First-principles data

Crystal, Space group, Case, Method, Remark, Result, measured
Ti3CN2, Immm, "(010) surface, film thickness 8.5 Å", PBEsol, -, WF 3.2 eV, -
Ag5Mg3, C222, -, r2SCAN, -, density of states N(E) averaged over approximately EF ± 0.4 eV 0.272 states/eV per atom, -
Pr, P63/mmc, -, PBEsol, doubtful, atomic volume 23 Å³/atom, Pr (Fm-3m): volume 34.37 Å³/atom (diffraction)
SrSi2, -, "film, in (001) orientation,, thickness ~8 Å, Ge replacing the outermost Si atoms", PBEsol, -, average nearest-neighbor distance 2.652 Å; separation of the outermost nuclei along the surface normal 7.256 Å; distance from a substituted site to the nearest host atom in the film 2.438 Å, -
WSeTe, -, "point defect In_W in a sheet, sublattice concentration 1/12", WC, -, highest spin moment of any atom 0.160 Bohr magnetons, -
InGaAsSb, Pmm2, -, PET-MAD-S 1.6 (machine-learned potential), -, max. Γ phonon freq. (computed cell) 226.4 cm^-1; mixing enthalpy with respect to P-4m2 In2AsSb and P-4m2 Ga2AsSb 18.82 meV per atom, -
SnSSe, Cm, -, PET-OMAD-S+D3(BJ) (machine-learned potential), -, atomic volume 22 Å³/atom, -
NbTiN2, P-6m2, -, PBEsol, -, formation energy -1.5 eV/atom, -
In3Y, -, "film, in (111) orientation,, thickness ~11 Å, Pb replacing the outermost In atoms", HSEsol, -, calculated band gap 0.0 eV, -
alpha-Ga2O3, R-3c, "(0001) surface, 9.0 Å film", HSE06@PBE, -, "calculated direct gap Eg,dir 4.677 eV", "bulk Ga2O3 (α (corundum), R-3c): smallest direct gap 5.3 eV"
SnGeSi, C2/m, "(001) surface, 5.3 Å film, hydrogen-capped", HSE06, -, electron affinity 3.3 eV, -
Ga2Al2SbAs3, R3m, -, PET-MAD-S 1.6 (machine-learned potential), -, compression modulus 61 GPa, -
RbBC7, Amm2, -, revPBE+D3(BJ), -, atomic volume 14 Å³/atom, -
Nb2CN, P3m1, "(11-20) surface, film thickness 6.6 Å", PET-MAD-S 1.6 (machine-learned potential), -, surface energy per unit area 1.8 J/m^2, -
HgPbSe2, R3m, "isolated sheet, 2L", r²SCAN+D3(BJ), -, average nearest-neighbor distance 2.704 Å; separation of the outermost nuclei along the surface normal 13.25 Å; average interlayer spacing 8.119 Å, -
zinc-blende AlAs, F-43m, "(110) surface, 10.1 Å film", HSE06@PBE, -, electron affinity 4.3 eV, AlAs (F-43m): electron affinity 3.5 eV (300 K)